First-principles data

Measurements on Ag (Fm-3m) find a shear modulus of 29 GPa (fcc), a Young's modulus of 76 GPa (fcc), a C11 of 123 GPa and a C12 of 90.7 GPa (fcc, single crystal, 298 K, adiabatic). We ran DFT (PBE) on Ag [Fm-3m] and found that its density of states within about 0.2 eV of the Fermi energy is 0.262 states/eV per atom, its average Fermi velocity is 14.24 10⁵ m/s, its isotropic shear modulus μ (Hill approximation) is 28.47 GPa, its Young's modulus E in the Hill approximation is 77.47 GPa, its single-crystal elastic constant C11 is 112.6 GPa and its single-crystal elastic constant C12 is 82.45 GPa. When NaCaCoF6 [C2/c] is calculated with PBE+U, the maximum site-projected spin moment is 3.270 μB. When Pt2SiGe [Pmc2_1] is calculated with DFT (PBE), the density of states within about 0.2 eV of the Fermi energy is 0.245 states/eV per atom. In experiments on TiO2 (C2/m), a = 12.179, b = 3.741, c = 6.525 Å (powder, diffraction, on the paper's own axes). In experiments on unstrained TiO2 (TiO2(B), monoclinic, C2/m), the density is 3.73 g/cm³. We ran DFT (PBE) on titania(B) [C2/m] (uniaxially strained by +1.2% along [010]) and found that its a-axis length is 12.23 Å, its lattice constant b is 3.805 Å, its c-axis length is 6.605 Å, its density is 3.607 g/cm³, its average distance from each atom to its closest neighbor is 1.870 Å and its shortest O–X distance (X in the first shell) is 1.777 Å. We ran PBE+D3(BJ) on Mo3ReS5Se3 [Pm] and found that its shortest Se–X distance (X in the first shell) is 2.519 Å and its longest Se bond length in the first coordination shell is 2.546 Å. We ran hybrid DFT (HSE06) on Li2VSe2 [P-4m2] (FM state) and found that its maximum site-projected spin moment is 2.609 μB. When HgBrI [P-4m2] is calculated with DFT (LDA), the average volume per atom is 33.6 Å^3/atom. When Ge3S4Se2 [P-3m1] is calculated with DFT (LDA) (remark: doubtful: it includes the strain energy of another functional's geometry), the E_f is -0.24 eV per atom.